Ta₂Ag in #69, lattice fixed to that of Ta₂Zn
functional: DFT-r2SCAN
polycrystalline transverse sound velocity: 2.098 km s⁻¹
Debye temperature from elastic constants: 274.2 K

RuFeCoGa in F-43m
functional: MACE-MPA-0 (machine-learned potential)
mean atomic volume: 12.9 Å^3/atom

Sr₂PdAg in #123
functional: DFT-PBEsol
mean atomic volume: 26.5 Å^3/atom

C15b CaMgNi₄
functional: PBEsol+SOC
near-Fermi-level density of states (DOS, window half-width ≈ 0.2 eV): 1.077 states/eV per atom

Pb₂Sn₄Zn₂SeS₇ in #1
functional: DFT-r2SCAN
mean atomic volume: 25.9 Å^3/atom

CaReF6 in R-3, -2.4% uniaxial strain along [0001], other dimensions held
functional: DFT (LDA)
theoretical band gap E_g: 1.22 eV

C₈H₄N₂S₂ in #14, at 4 gigapascals
functional: rVV10
theoretical direct band gap: 2.605 eV

HfWSi2C4 in P3m1, P3m1 order with 30% unlike pairs
functional: DFT-r2SCAN
formation energy per atom: 0.03 eV per atom

RhIn in C2/m
functional: DFT (LDA)
remark: doubtful: it includes the strain energy of another functional's geometry
formation energy per atom: -0.32 eV per atom

Ga₈AsP₃Sb₄ in #5, lattice fixed to that of Al₈AsP₃Sb₄
functional: LAK
theoretical band gap E_g: 1.26 eV

Lu₃NiGa₂Zn₃ in #189
functional: PET-OMat-S (machine-learned potential)
G_H: 45.41 GPa
E_Hill: 114.6 GPa
elastic constant C11: 130.4 GPa
elastic constant C12: 44.36 GPa
elastic constant C13: 64.03 GPa
elastic constant C33: 117.8 GPa

MnB₄ in #71, biaxially strained by +1.5% in the (001) plane
functional: DFT-PBEsol
mean atomic volume: 7.4 Å^3/atom
expt.: unstrained MnB4 (C2/m): volume 7.33 Å³/atom (diffraction)